With PBE, we obtain for cubic LiNiGa₂ (space group Fm-3m) (remark: without LO-TO splitting) a highest Γ-point phonon frequency of 405 1/cm.
With PBEsol, we obtain for a 2D slab of InGaSe₂ (+2.4% biaxial strain in its plane) (remark: without LO-TO splitting) a highest Γ-point phonon frequency of 257 1/cm.
Experimentally, unstrained Mg2GeO4 (Fd-3m) has a highest zone-centre phonon of 777 cm⁻¹ (powder, Raman). With PBEsol, we obtain for gamma-Mg₂GeO₄ (+2% biaxial strain in the (110) plane, other dimensions held) (remark: without LO-TO splitting) a highest Γ-point phonon frequency of 708 1/cm.
Calculations on Si5Ge3 (space group P-43m) (-0.75% uniaxial strain along [110]) with PBEsol (remark: without LO-TO splitting) yield a highest Γ-point phonon frequency of 470 1/cm.
Calculations on trigonal SnSi₃ (space group P3m1) with GFN1-xTB (tight binding) (remark: without LO-TO splitting) yield a highest Γ-point phonon frequency of 448 1/cm.
Experimentally, AlN (F-43m) has a highest zone-centre phonon of 646 cm⁻¹ (film, infrared spectroscopic ellipsometry). Calculations on hexagonal AlN (space group P6₃/mmc) (+0.75% uniaxial strain along [11-20]) with PET-MAD-S 1.6 (machine-learned potential) (remark: without LO-TO splitting) yield a highest Γ-point phonon frequency of 780 1/cm.
With SevenNet-0 (machine-learned potential), we obtain for tetragonal LaBiSc₂O₆ (space group P4/mmm) (remark: without LO-TO splitting) a highest Γ-point phonon frequency of 725 1/cm.
With SevenNet-0 (machine-learned potential), we obtain for tetragonal Y₂CoSn₈ (space group P4/mmm) (remark: without LO-TO splitting) a highest Γ-point phonon frequency of 164 1/cm.